First-principles data

Formula & Symmetry & System & Method & Remark & Theoretical band gap [eV] & experiment \\
\hline
CASN (CaAlSiN3) & #9 & - & PBE0 & - & 5.48 & CaAlSiN3 (alloy, Cmc21): band gap 5.0 eV \\
orthorhombic copper zinc silicon sulfide & - & on the r2SCAN structure & hybrid DFT (HSE06) & - & 2.67 & band gap 2.97 eV (wurtz-stannite, 300 K, indirect) \\
BiAgP2Se6 & #148 & on the r2SCAN+rVV10 structure & LC-ωPBE & - & 6.26 & band gap 1.44 eV (single crystal, optical transmission) \\
lacunar spinel Nb4GaS8 & - & - & hybrid DFT (HSE06) & - & 0.00 & band gap 0.13 eV (cubic lacunar spinel, single crystal, 300 K, infrared reflectivity) \\
Ca2CuO3 & Immm & - & HSE06+D3 & - & 3.27 & band gap 1.7 eV (electron spectroscopy) \\
potassium nonahydridorhenate(VII) (K2ReH9) & #189 & - & PBE+D3 & - & 5.18 & - \\
CuPbAsS3 & #31 & on the r2SCAN structure & mBJ & - & 1.22 & band gap 1.31 eV (orthorhombic) \\
Pr2Te4O11 & #15 & on the r2SCAN structure & PBE0 & 4f levels left out & 5.40 & - \\
SbSBr & Pnma & - & HSE06+D3 & - & 2.33 & band gap 2.22 eV (SbSI type) \\
β-gallium(II) sulfide & #194 & - & hybrid DFT (HSE06) & - & 2.85 & band gap 2.55 eV (derivative of transmittance and reflectance spectra) \\
Ga2Na2GeS6 & #43 & on the r2SCAN structure & r2SCAN0 & - & 4.85 & band gap 3.29 eV (orthorhombic) \\
colquiriite lithium calcium aluminum fluoride & - & - & HSE06+D3 & - & 10.30 & band gap 12.65 eV (Li2ZrF6 type) \\
pyrite-type RuS2 & Pa-3 & on the r2SCAN structure & HISS & - & 2.29 & band gap 1.38 eV \\
NaAl11O17 & P63/mmc & - & r2SCAN+rVV10 & - & 5.35 & band gap 6.0 eV (β-alumina) \\
cubic cesium calcium chloride & - & - & HSE06+D3 & - & 6.88 & - \\
Na2Ti3O7 & P21/m & - & LAK & - & 3.62 & optical gap 3.7 eV (pristine, undoped, UV-vis diffuse reflectance) \\
orthorhombic LaFeO3 & Pnma & - & rev-vdW-DF2 & - & 0.00 & - \\
NbBr5 & P-1 & - & PBE0 & - & 3.45 & NbBr5 (phase not stated): band gap 2.0 eV \\
rock-salt NaCl & - & on the r2SCAN structure & r2SCANh & - & 6.68 & band gap 8.8 eV (single crystal, approximate, from Wannier-Mott exciton series limit) \\
barium manganese arsenide (BaMn2As2) & #139 & on the r2SCAN structure & LC-ωPBE & - & 5.04 & band gap 0.86 eV (single crystal, infrared transmission) \\
rhombohedral silver tantalate & #161 & - & HSE06+D3 & - & 3.43 & - \\
Na2IrO3 & C2/m & - & revPBE & - & 0.00 & band gap 0.42 eV (Mott gap, approximate) \\
ZnErCsSe3 & #63 & on the r2SCAN+rVV10 structure & G₀W₀@r2SCAN & 4f levels left out & 3.86 & optical gap 2.56 eV (for the face normal to the 10.9 Å axis, at an unstated temperature, by optical absorption, on a single crystal) \\
ZnDyCsTe3 & #63 & - & MS2 & 4f levels left out & 1.48 & band gap 2.12 eV (approximate value) \\
corundum-type Ta2Mg4O9 & - & - & r2SCAN0 & - & 7.18 & - \\
LiNb3O8 & P21/c & - & DFT-PBE & - & 3.16 & band gap 3.71 eV (powder, diffuse reflectance) \\
tetragonal palladium(II) sulfide & - & - & rVV10 & - & 0.00 & optical gap 1.6 eV (at an unstated temperature) \\
CsB3O5 & P212121 & - & HSEsol & - & 7.19 & optical gap 7.42 eV (absorption edge) \\
ytterbium monotelluride (YbTe) & #225 & - & hybrid DFT (HSE06) & - & 1.38 & band gap 1.7 eV (lower end of a quoted experimental range) \\
calcium metavanadate (CaV2O6) & #12 & - & HSE06+D3 & - & 4.61 & - \\
nickel(II) oxide (NiO) & #225 & - & HSEsol & - & 4.43 & band gap 3.85 eV (p-type) \\
InNaSe2 & #166 & - & r2SCAN0 & - & 2.84 & - \\